First-principles data

- rhombohedral ordered Bi₂Te₁.₅S₁.₅ (space group R3m): DFT-HSE06 calculated minimum vertical gap between the valence and conduction bands 0.76 eV, calculated band gap in the presence of spin-orbit coupling 0.00 eV; vs expt.: Bi2Te1.5S1.5 (alloy, R-3m): band gap 0.2 eV (ARPES at 10-80 K)
- hexagonal Al₂C (space group P6₃/mmc): DFT-HSE06 calculated minimum vertical gap between the valence and conduction bands 1.16 eV
- tetragonal CuNaO (space group I4/mmm): DFT-HSE06 calculated minimum vertical gap between the valence and conduction bands 2.75 eV, crystal density 3.71 g/cm^3, energy relative to competing phases -80 meV atom⁻¹
- monoclinic InSe₂ (space group C2/m): DFT-HSE06 calculated minimum vertical gap between the valence and conduction bands 1.19 eV
- AgMg2InSe4 (space group Cm): DFT-HSE06 calculated minimum vertical gap between the valence and conduction bands 1.16 eV
- green phase Gd211: DFT-HSE06 calculated minimum vertical gap between the valence and conduction bands 3.74 eV, calculated band gap in the presence of spin-orbit coupling 3.63 eV
- cubic InY₃O₆ (space group Ia-3): DFT-HSE06 calculated minimum vertical gap between the valence and conduction bands 4.06 eV; vs expt.: Y1.5In0.5O3 (alloy, Ia-3): band gap 4.7 eV (film, UV-vis transmission)
- Ca3H5Cl (space group Cmcm): DFT-HSE06 calculated minimum vertical gap between the valence and conduction bands 3.29 eV
- SnGeSe2 (space group R3m): DFT-HSE06 calculated minimum vertical gap between the valence and conduction bands 0.44 eV
- tetragonal In₃AgAs₂S₂ (space group P-4m2): HSE06+D3 calculated minimum vertical gap between the valence and conduction bands 0.79 eV, crystal density 5.42 g/cm^3, energy relative to competing phases 43 meV atom⁻¹
- CdAsP (space group P41212): DFT-HSE06 calculated minimum vertical gap between the valence and conduction bands 1.85 eV
- In2Ga4O9 (space group C2/m): DFT-HSE06 calculated minimum vertical gap between the valence and conduction bands 3.62 eV
- ScMoO4 (space group C2/m): r2SCAN0 calculated minimum vertical gap between the valence and conduction bands 2.96 eV, crystal density 5.04 g/cm^3
- cotunnite (lead chloride) (space group Pnma): DFT-HSE06 calculated minimum vertical gap between the valence and conduction bands 4.97 eV; vs expt.: band gap 4.88 eV (orthorhombic, 298 K)
- SrCu2GeS4 (space group P3221): DFT-HSE06 calculated minimum vertical gap between the valence and conduction bands 2.45 eV, calculated band gap in the presence of spin-orbit coupling 2.38 eV; vs expt.: SrCu2GeS4 (trigonal): band gap 2.8 eV
- Ga4As2O9 (space group Pbam): DFT-HSE06 calculated minimum vertical gap between the valence and conduction bands 4.90 eV